Simulation summary

compound	space group	case	method	remark	result	experiment
Mg2AuRh	P4/mmm, tetragonal	-	optB88-vdW	-	energy of formation -0.57 eV per atom	-
CrFeCoPb	F-43m, cubic	-	SCAN	doubtful: the cells may be in different spin or electronic states, so their differences needn't come from the stated change	density of states within about 0.2 eV of the Fermi level 1.133 states/eV per atom; mean Fermi velocity 2.671 10⁵ m/s; spin polarisation near the Fermi level -16.67 %; largest spin moment on one atom 2.806 μB	-
Ti3Ru3IrRh2Al3	Imm2, orthorhombic	-	HSE06	-	bulk modulus 242 GPa	-
GaAsS4	I-4, tetragonal	at 4.5 GPa	GLLB-SC	-	calculated smallest direct gap 3.100 eV	-
Zr2TiS3H3Br3	Cm, monoclinic	-	PET-OMat-S+D3(BJ) (machine-learned potential)	-	volume 16.7 Å³ per atom	-
Ga4AlP2As3	R3m, rhombohedral	(0001) in-plane biaxial strain of -3%	r²SCAN	-	volume 20.8 Å³ per atom	-
NbRuNiCu	Pmmm, orthorhombic	-	GGA-PBEsol	-	volume 13.0 Å³ per atom	-
V3Pd2	I4/mmm	-	LDA	-	energy of formation -0.23 eV per atom	-
Ga5N3PAs	Imm2, orthorhombic	-	r²SCAN	-	lowest optical phonon at the zone centre (negative if imaginary) 69.39 cm⁻¹	-
MgAlGaSnAs4	I-4	at 3 GPa	r²SCAN	-	volume 24.0 Å³ per atom	-
Hg2SSe	Pmn21, orthorhombic	-	GGA-PBEsol	-	bulk modulus 55 GPa	-
KRbMg2As2	P4mm, tetragonal	-	rMGGAC	-	hole mass (harmonic mean over directions) 0.743 m_e	-
AuAlO2	Pna21	-	LDA	doubtful: it includes the strain energy of another functional's geometry	energy of formation -1.94 eV per atom	-
BaPdZn2	R-3m, rhombohedral	(0001) in-plane biaxial strain of +1.2%	r²SCAN	without LO-TO splitting	top optical phonon 164 cm⁻¹	-
C11b Cr2Al	I4/mmm	+0.8% biaxial strain in the (110) plane	HISS	without LO-TO splitting	top optical phonon 455 cm⁻¹	-
NaCl-type ZnSe	-	(001) in-plane biaxial strain of +3%, no out-of-plane cell relaxation	HSE06	-	lowest optical phonon at the zone centre (negative if imaginary) -87.51 cm⁻¹	-
CaAg3Au2	Imm2, orthorhombic	-	GGA-PBEsol	-	volume 19.2 Å³ per atom	-
AuAlSe2	R-3m, rhombohedral	-	r²SCAN	-	mean electron mass 0.17 electron masses	-
zinc-blende SiGe	-	+1.2% uniaxial deformation along [001]	GGA-PBEsol	without LO-TO splitting	top optical phonon 408 cm⁻¹	Si0.5Ge0.5 (diamond-type random alloy, Fd-3m): highest zone-centre phonon 490 cm⁻¹ (film, 300 K, Raman scattering)
Ga2Al2N3P	Cmm2, orthorhombic	-	GGA-PBEsol	without LO-TO splitting	top optical phonon 595 cm⁻¹	-
Ca2GeTe3	P-3m1	-	LDA	-	volume 28.5 Å³ per atom	-
Zr2Sn3S7Se3	P3m1, trigonal	-	PBE0-1/3+SOC	-	calculated smallest direct gap 2.853 eV	-
PtTe2	Pnnm	-	PET-OMat-S (machine-learned potential)	-	volume 26.3 Å³ per atom	PtTe2 (P-3m1): volume 24.43 Å³/atom (diffraction)
Cd2HgZnS4	P-4m2, tetragonal	-	GGA-PBEsol	-	density 5.472 g/cm³; mean distance to the nearest neighbour 2.458 Å; lattice constant a 4.032 Å; lattice constant c 11.55 Å; mean distance from the S site to its 4 nearest neighbours 2.482 Å	-